Calculated properties

| Compound | Symmetry | Case | Method | Remark | Result | experimental value |
|---|---|---|---|---|---|---|
| TaIn$_3$ | I4/mmm | - | HSE06 | - | density of states N(E) averaged over approximately E$_F$ ± 0.2 eV 0.149 states/eV per atom; Voigt–Reuss–Hill shear modulus 58.44 GPa; polycrystalline Young's modulus (Hill) 148.4 GPa; second-order elastic constant C$_{11}$ 177.7 GPa; second-order elastic constant C$_{12}$ 91.53 GPa; second-order elastic constant C$_{13}$ 58.26 GPa | - |
| HfRhCo$_4$ | F$\bar{4}$3m | at the lattice parameters of NbRhCo$_4$ | OFR2 | - | density of states N(E) averaged over approximately E$_F$ ± 0.2 eV 1.131 states/eV per atom; spin polarization near E$_F$ -68.18 %; largest on-site spin moment 1.555 μ_B | - |
| ScPt$_2$Cd | I$\bar{4}$m2 | - | LDA | - | density of states N(E) averaged over approximately E$_F$ ± 0.2 eV 0.351 states/eV per atom; Fermi-surface average of v$_F$ 5.562 10⁵ m/s | - |
| NaCl-type indium monophosphide | - | -2.25% strain applied along the [111] axis | PBEsol | - | density of states N(E) averaged over approximately E$_F$ ± 0.2 eV 0.520 states/eV per atom; Fermi-surface average of v$_F$ 7.447 10⁵ m/s; energy relative to the unstrained structure 3.098 meV atom⁻¹; axial stress under uniaxial loading (tensile positive) -2.037 GPa | - |
| WCrSi$_2$C$_4$ | P3m1 | - | rev-vdW-DF2 | - | density of states N(E) averaged over approximately E$_F$ ± 0.2 eV 0.396 states/eV per atom; spin polarization near E$_F$ 2.68 %; largest on-site spin moment 1.738 μ_B | - |
| FeInAl$_2$ | I4/mmm | - | LDA | - | density of states N(E) averaged over approximately E$_F$ ± 0.2 eV 0.731 states/eV per atom; Fermi-surface average of v$_F$ 2.826 10⁵ m/s; largest on-site spin moment 0.031 μ_B | - |
| ReMoS3Te | P3m1 | at 1.5 GPa | LDA | - | density of states N(E) averaged over approximately E$_F$ ± 0.2 eV 0.341 states/eV per atom | - |
| indium metal | I4/mmm | +1.6% strain along the [110] axis, no transverse cell relaxation | optB86b-vdW | - | density of states N(E) averaged over approximately E$_F$ ± 0.2 eV 0.439 states/eV per atom; Fermi-surface average of v$_F$ 15.09 10⁵ m/s; intraband plasma frequency ω$_p$ (isotropic average) 10.09 eV; (ρλ)_avg over directions 7.649 10⁻¹⁶ Ω m² | unstrained In (I4/mmm): plasma energy = 10.9 eV (unrestricted Drude plus two-Lorentz fit) |
| TiWPt$_6$ | P$\bar{6}$m2 | - | PBEsol | - | density of states N(E) averaged over approximately E$_F$ ± 0.2 eV 0.640 states/eV per atom; Voigt–Reuss–Hill shear modulus 110.1 GPa; polycrystalline Young's modulus (Hill) 293.0 GPa; second-order elastic constant C$_{11}$ 477.9 GPa; second-order elastic constant C$_{12}$ 200.4 GPa; second-order elastic constant C$_{13}$ 196.3 GPa | - |
| TiTaC | R3m | - | mBEEF | - | density of states N(E) averaged over approximately E$_F$ ± 0.2 eV 0.658 states/eV per atom; Fermi-surface average of v$_F$ 3.702 10⁵ m/s; intraband plasma frequency ω$_p$ (isotropic average) 4.583 eV; basal-plane Drude plasma energy ħω_p 4.282 eV; intraband plasma energy for polarisation parallel to the c axis 5.133 eV; (ρλ)_avg over directions 10.12 10⁻¹⁶ Ω m² | - |
| AgCu | R$\bar{3}$m | - | optPBE-vdW | - | density of states N(E) averaged over approximately E$_F$ ± 0.2 eV 0.294 states/eV per atom; Fermi-surface average of v$_F$ 12.23 10⁵ m/s; intraband plasma frequency ω$_p$ (isotropic average) 8.769 eV; basal-plane Drude plasma energy ħω_p 8.812 eV; intraband plasma energy for polarisation parallel to the c axis 8.682 eV; (ρλ)_avg over directions 7.971 10⁻¹⁶ Ω m² | - |
| RuMo3C2N2 | P-3m1 | - | HSE06 | - | density of states N(E) averaged over approximately E$_F$ ± 0.2 eV 0.194 states/eV per atom | - |
| WPdPt | Cmcm | (100)-plane biaxial strain: +1.2% | LDA | - | density of states N(E) averaged over approximately E$_F$ ± 0.2 eV 0.640 states/eV per atom | - |
| ZrNb3C2N2 | P4/mmm | - | r2SCAN-L | - | density of states N(E) averaged over approximately E$_F$ ± 0.2 eV 0.402 states/eV per atom | - |
| titanium | Pm$\bar{3}$n | - | HSE06 | - | density of states N(E) averaged over approximately E$_F$ ± 0.2 eV 0.498 states/eV per atom; spin polarization near E$_F$ -54.32 %; largest on-site spin moment 1.083 μ_B | - |
| In$_3$NAsSb | P3m1 | -1% strain applied along the [1$\bar{1}$00] axis | PBEsol | - | density of states N(E) averaged over approximately E$_F$ ± 0.2 eV 0.194 states/eV per atom; (ρλ)_avg over directions 59.60 10⁻¹⁶ Ω m²; energy relative to the unstrained structure 0.221 meV atom⁻¹; axial stress under uniaxial loading (tensile positive) -0.360 GPa | - |
| Pt$_2$Al$_3$ | R$\bar{3}$m | - | HISS | doubtful | density of states N(E) averaged over approximately E$_F$ ± 0.2 eV 0.227 states/eV per atom | - |
| AlGeSi$_6$ | R3 | at the lattice parameters of SnGeSi$_6$ | r²SCAN | - | density of states N(E) averaged over approximately E$_F$ ± 0.2 eV 0.267 states/eV per atom | - |
| LuIn$_2$Al | P4/mmm | - | r²SCAN | - | density of states N(E) averaged over approximately E$_F$ ± 0.2 eV 0.413 states/eV per atom; intraband plasma frequency ω$_p$ (isotropic average) 6.496 eV; basal-plane Drude plasma energy ħω_p 6.656 eV; intraband plasma energy for polarisation parallel to the c axis 6.162 eV; (ρλ)_avg over directions 11.32 10⁻¹⁶ Ω m²; in-plane ρλ product 10.74 10⁻¹⁶ Ω m² | - |
| NbRu$_2$Pt | P4/mmm | - | WC | - | density of states N(E) averaged over approximately E$_F$ ± 0.2 eV 0.773 states/eV per atom; Fermi-surface average of v$_F$ 4.589 10⁵ m/s | - |
| Y$_4$Au$_3$Zn | P4/mmm | - | vdW-DF2 | - | density of states N(E) averaged over approximately E$_F$ ± 0.2 eV 0.646 states/eV per atom | - |
| Ti2V2Pt | I4/mmm | - | HSE06 | - | density of states N(E) averaged over approximately E$_F$ ± 0.2 eV 0.687 states/eV per atom | - |
| VMnIrNi | Pmmm | +1% uniaxial strain along [100] | r2SCAN+rVV10 | doubtful | density of states N(E) averaged over approximately E$_F$ ± 0.2 eV 0.780 states/eV per atom; Fermi-surface average of v$_F$ 3.239 10⁵ m/s; spin polarization near E$_F$ -35.35 %; largest on-site spin moment 3.370 μ_B; energy relative to the unstrained structure 0.678 meV atom⁻¹; axial stress under uniaxial loading (tensile positive) 1.702 GPa | - |
| MoRh$_2$Cu | I4/mmm | - | r2SCAN-L | - | density of states N(E) averaged over approximately E$_F$ ± 0.2 eV 0.587 states/eV per atom; Fermi-surface average of v$_F$ 4.653 10⁵ m/s | - |
| ordered SnHgSe$_{0.5}$Te$_{1.5}$ | R3m | - | HSE06 | - | density of states N(E) averaged over approximately E$_F$ ± 0.2 eV 0.313 states/eV per atom | - |
| orthorhombic nickel monosilicide | Pnma | (100)-plane biaxial strain: +2% | WC | - | density of states N(E) averaged over approximately E$_F$ ± 0.2 eV 0.279 states/eV per atom | - |
| Ti$_4$TaPd$_3$ | P4/mmm | - | r²SCAN | - | density of states N(E) averaged over approximately E$_F$ ± 0.2 eV 1.073 states/eV per atom | - |
| MgGa$_2$Ge | P4/mmm | - | LDA | - | density of states N(E) averaged over approximately E$_F$ ± 0.2 eV 0.430 states/eV per atom | - |
| L12 PtCu$_3$ | - | - | r2SCAN+rVV10 | - | density of states N(E) averaged over approximately E$_F$ ± 0.2 eV 0.450 states/eV per atom; Fermi-surface average of v$_F$ 5.941 10⁵ m/s | - |
| Co$_3$Ni | Pm$\bar{3}$m | at a pressure of 6 GPa | HISS | - | density of states N(E) averaged over approximately E$_F$ ± 0.2 eV 0.366 states/eV per atom; spin polarization near E$_F$ -34.49 %; largest on-site spin moment 2.169 μ_B | - |
| Ti$_2$Ta$_2$Ru | I4/mmm | at the lattice parameters of Ti$_2$Mo$_2$Ru | mBEEF | - | density of states N(E) averaged over approximately E$_F$ ± 0.2 eV 0.982 states/eV per atom | - |
| NbAuLi | Cmme | - | HSE06 | - | density of states N(E) averaged over approximately E$_F$ ± 0.2 eV 0.338 states/eV per atom | - |